Computed values

Pb3CdSn2Te3Se3 (space group Amm2)
functional: DFT (LDA)
remark: doubtful: it includes the strain energy of another functional's geometry
formation energy from the elements: -0.4 eV/atom

La2Rh2Cd (space group P4/mbm, no. 127)
functional: DFT-PBEsol
formation energy from the elements: -0.6 eV/atom

VMoN2 (space group P-3m1, no. 164)
functional: PET-OMat-S (machine-learned potential)
formation energy from the elements: -0.8 eV/atom

TaNiAl2 (space group I-4m2, no. 119)
functional: PET-OMat-S (machine-learned potential)
formation energy from the elements: -0.2 eV/atom

GaAl5P5As (space group Cm, no. 8)
functional: DFT (LDA)
remark: doubtful: it includes the strain energy of another functional's geometry
formation energy from the elements: -0.6 eV/atom

VMo2GeSi5 (space group Cm, no. 8)
functional: DFT (LDA)
remark: doubtful: it includes the strain energy of another functional's geometry
formation energy from the elements: -0.5 eV/atom

InGaSe2 (space group Cm), sheet, 1 layer
functional: PBE+D3(BJ)
formation energy from the elements: -0.5 eV/atom

TaNbC (space group Cm)
functional: DFT-r2SCAN
formation energy from the elements: -0.6 eV/atom

rhombohedral KNbO3 (space group R3m)
functional: DFT-PBE
formation energy from the elements: -2.5 eV/atom
experiment: KNbO3 (orthorhombic perovskite, Amm2): formation enthalpy -1336 kJ/mol, or -2.769 eV/atom (powder, 298 K, oxide melt solution calorimetry with thermochemical cycle)

MgCdGe2As4 (space group I-4, no. 82)
functional: DFT-PBEsol
formation energy from the elements: -0.1 eV/atom

Na2ReI4Br2, 2D sheet
functional: DFT-PBEsol
formation energy from the elements: -0.8 eV/atom

Hf3VO8 (space group Cm, no. 8)
functional: WC
remark: doubtful: it includes the strain energy of another functional's geometry
formation energy from the elements: -3.2 eV/atom

BaCa2PbO (space group P4/mmm, no. 123)
functional: PW91
remark: doubtful: it includes the strain energy of another functional's geometry
formation energy from the elements: -1.4 eV/atom

Hf4ZrC5 (space group Immm, no. 71)
functional: DFT-r2SCAN
formation energy from the elements: -1.2 eV/atom

CrAsBr (space group R3m)
functional: MS2
remark: doubtful: it includes the strain energy of another functional's geometry
formation energy from the elements: -0.2 eV/atom

NaSnS2 (space group R-3m, no. 166)
functional: SevenNet-l3i5 (machine-learned potential)
formation energy from the elements: -0.7 eV/atom

Bi2Sb2SeTe5 (space group Cm, no. 8)
functional: DFT-PBEsol
formation energy from the elements: -0.2 eV/atom

PbBi (space group P4/mmm, no. 123)
functional: PET-OMat-S (machine-learned potential)
formation energy from the elements: 0.0 eV/atom

YMn6Sn5Ge (space group P-6m2, no. 187)
functional: MACE-MPA-0 (machine-learned potential)
formation energy from the elements: -0.2 eV/atom

Ta2VNbO10 (space group Amm2, no. 38)
functional: SCAN
remark: doubtful: it includes the strain energy of another functional's geometry
formation energy from the elements: -2.8 eV/atom

HfMoC (space group P3m1, no. 156)
functional: DFT-PBEsol
remark: doubtful: it includes the strain energy of another functional's geometry
formation energy from the elements: -0.5 eV/atom

Mg3CdF8 (space group Cmmm, no. 65)
functional: SevenNet-0 (machine-learned potential)
formation energy from the elements: -3.2 eV/atom

Ti2Co4AgAl (space group Cmmm, no. 65)
functional: PET-OMat-S (machine-learned potential)
formation energy from the elements: -0.3 eV/atom

K2AgNbS4 (space group Fddd, no. 70)
functional: DFT-r2SCAN
formation energy from the elements: -1.2 eV/atom

K5Ca2Bi3 (space group I4/mmm, no. 139)
functional: DFT-PBE
formation energy from the elements: -0.5 eV/atom

In3GaO6 (space group R3, no. 146)
functional: DFT-PBE
remark: doubtful: it includes the strain energy of another functional's geometry
formation energy from the elements: -1.6 eV/atom

B20 NiSi (space group P213)
functional: DFT-PBE
formation energy from the elements: -0.4 eV/atom
experiment: NiSi (Pnma): formation enthalpy -86.3 kJ/mol

Li2TaNbO6 (space group C2, no. 5)
functional: DFT-PBEsol
formation energy from the elements: -2.7 eV/atom

NaLiCa2H2Si2O8 (space group P1, no. 1)
functional: MACE-MPA-0+D3(BJ) (machine-learned potential)
formation energy from the elements: -2.7 eV/atom

Sc3Al2N5 (space group C2/m, no. 12)
functional: DFT (LDA)
remark: doubtful: it includes the strain energy of another functional's geometry
formation energy from the elements: -2.0 eV/atom

KInTe2 (space group I4/mcm, no. 140)
functional: DFT-PBE
formation energy from the elements: -0.7 eV/atom

Zr4CAs4 (space group I4/mmm)
functional: PET-OMat-S (machine-learned potential)
formation energy from the elements: -0.4 eV/atom